We ran PBEsol on IrLiCs2C6N6 (Fm-3m) (remark: without LO-TO splitting) and found that its highest Γ-point phonon frequency is 2224 cm⁻¹.

We ran PBE on a two-dimensional crystal of SnO (tin monoxide) (under an in-plane biaxial strain of +2%) (remark: without LO-TO splitting) and found that its highest Γ-point phonon frequency is 485 cm⁻¹.

We ran MACE-MPA-0+D3(BJ) (machine-learned potential) on gallium aluminum nitride (Ga2AlN3) (P3m1) (+4.5% biaxial strain in (0001), no Poisson relaxation) (remark: without LO-TO splitting) and found that its highest Γ-point phonon frequency is 706 cm⁻¹.

When NiBr2 (nickel bromide) (R-3m) (+0.8% (0001) biaxial strain) is calculated with vdW-DF-C09 (remark: doubtful: differences from other cells or methods may come from unequal k-meshes, smearings or other settings; without LO-TO splitting), the highest Γ-point phonon frequency is 201 cm⁻¹.

We ran PET-OMat-S (machine-learned potential) on SnSi2CGe2 (P3m1) (remark: without LO-TO splitting) and found that its highest Γ-point phonon frequency is 722 cm⁻¹.

When cadmium mercury selenide (CdHgSe2) (P-4m2) (+1% (001) biaxial strain) is calculated with r²SCAN (remark: doubtful: differences from other cells or methods may come from unequal k-meshes, smearings or other settings; without LO-TO splitting), the highest Γ-point phonon frequency is 178 cm⁻¹.

We ran PBEsol on Cd3SSeTe (P3m1) (remark: without LO-TO splitting) and found that its highest Γ-point phonon frequency is 263 cm⁻¹.

When Ag2CO3 (C2/c) is calculated with PBE (remark: without LO-TO splitting), the highest Γ-point phonon frequency is 1440 cm⁻¹.

We ran PBEsol on natisite-type lithium titanium silicate (+1.5% biaxial strain in (001), no Poisson relaxation) (remark: without LO-TO splitting) and found that its highest Γ-point phonon frequency is 955 cm⁻¹.

When EuGe2-type CaSi2 (P-3m1) (-1.5% biaxial strain in the (11-20) plane) is calculated with LDA (remark: without LO-TO splitting), the highest Γ-point phonon frequency is 454 cm⁻¹. As measured, unstrained CaSi2 (layered Zintl phase, R-3m) has a highest zone-centre phonon of 415 cm⁻¹ (powder, Raman spectroscopy).

When YCsOS (Pmm2) is calculated with MACE-MPA-0 (machine-learned potential) (remark: without LO-TO splitting), the highest Γ-point phonon frequency is 378 cm⁻¹.

We ran SevenNet-0+D3(BJ) (machine-learned potential) on ZrHfGe2O8 (I-4m2) (remark: without LO-TO splitting) and found that its highest Γ-point phonon frequency is 863 cm⁻¹.

We ran SevenNet-0 (machine-learned potential) on SnSi2Ge3 (Imm2) (+0.5% [001] uniaxial strain) (remark: without LO-TO splitting) and found that its highest Γ-point phonon frequency is 335 cm⁻¹.

We ran MACE-MPA-0 (machine-learned potential) on hafnium niobium oxide (HfNbO4) (R-3m) (remark: without LO-TO splitting) and found that its highest Γ-point phonon frequency is 532 cm⁻¹.

We ran rVV10 on SnHfS2Se2 (P3m1) (-0.75% [11-20] uniaxial strain) (remark: without LO-TO splitting) and found that its highest Γ-point phonon frequency is 308 cm⁻¹.

When Co2GaAl (P4/mmm) (+0.8% biaxial strain in the (100) plane) is calculated with PET-MAD-S 1.6 (machine-learned potential) (remark: without LO-TO splitting), the highest Γ-point phonon frequency is 379 cm⁻¹.

We ran PBE+D3 on cubic lithium bismuthide (remark: without LO-TO splitting) and found that its highest Γ-point phonon frequency is 329 cm⁻¹.

When PbSnSSe (P4/mmm) (-1% uniaxial strain along [110]) is calculated with PBE (remark: without LO-TO splitting), the highest Γ-point phonon frequency is 101 cm⁻¹.

When NbWS3Se (Cm) is calculated with GFN1-xTB (tight binding) (remark: without LO-TO splitting), the highest Γ-point phonon frequency is 398 cm⁻¹.

When mercury indium gallium selenide (HgInGaSe4) (Aem2) is calculated with PET-OMat-S (machine-learned potential) (remark: without LO-TO splitting), the highest Γ-point phonon frequency is 239 cm⁻¹.

We ran PBE on chalcopyrite CuGaSe2 (I-42d) (+3% biaxial strain in the (001) plane) (remark: without LO-TO splitting) and found that its highest Γ-point phonon frequency is 221 cm⁻¹. In experiments on unstrained CuGaSe2 (I-42d), the highest zone-centre phonon is 257 cm⁻¹ (polarised infrared reflectivity).

We ran rVV10 on titanium platinum selenide (TiPtSe4) (P2/m) (remark: without LO-TO splitting) and found that its highest Γ-point phonon frequency is 239 cm⁻¹.

We ran GFN1-xTB (tight binding) on indium gallium nitride (In2Ga3N5) (R3m) (remark: without LO-TO splitting) and found that its highest Γ-point phonon frequency is 502 cm⁻¹.

We ran rev-vdW-DF2 on 1T-tin diselenide (remark: without LO-TO splitting) and found that its highest Γ-point phonon frequency is 234 cm⁻¹.

When CrSi2 (Fm-3m) is calculated with PW91 (remark: without LO-TO splitting), the highest Γ-point phonon frequency is 301 cm⁻¹. When CrSi2 (P6222) is measured, the highest zone-centre phonon is 456 cm⁻¹ (the highest Raman-active mode, at 295 K, by Raman spectroscopy, on a single crystal).

When MnCoNi6 (C2/m) is calculated with MEAM (force field) (remark: without LO-TO splitting), the highest Γ-point phonon frequency is 309 cm⁻¹.

We ran PET-OMat-S (machine-learned potential) on Fe3PtCo2 intermetallic (P4/mmm) (remark: without LO-TO splitting) and found that its highest Γ-point phonon frequency is 260 cm⁻¹.

We ran PBE+D3(BJ) on In2Se (indium(I) selenide) (I4/mmm) (remark: without LO-TO splitting) and found that its highest Γ-point phonon frequency is 98 cm⁻¹.

We ran PET-OMAD-S (machine-learned potential) on Zn3GeSSe2Te (Pm) (remark: without LO-TO splitting) and found that its highest Γ-point phonon frequency is 308 cm⁻¹.

When NiCoGeSi (P21) is calculated with PET-OMat-S (machine-learned potential) (remark: without LO-TO splitting), the highest Γ-point phonon frequency is 385 cm⁻¹.

When ZnO (zinc oxide) (shear strain of +3% between the [11-20] and [0001] directions) is calculated with LDA (remark: without LO-TO splitting), the highest Γ-point phonon frequency is 555 cm⁻¹. In experiments on unstrained ZnO (P63mc), the highest zone-centre phonon is 551.7 cm⁻¹ (single crystal, 10 K, inelastic neutron scattering).

When potassium aluminum hafnium oxide (KAlHf2O6) (P4/mmm) is calculated with PBEsol (remark: without LO-TO splitting), the highest Γ-point phonon frequency is 925 cm⁻¹.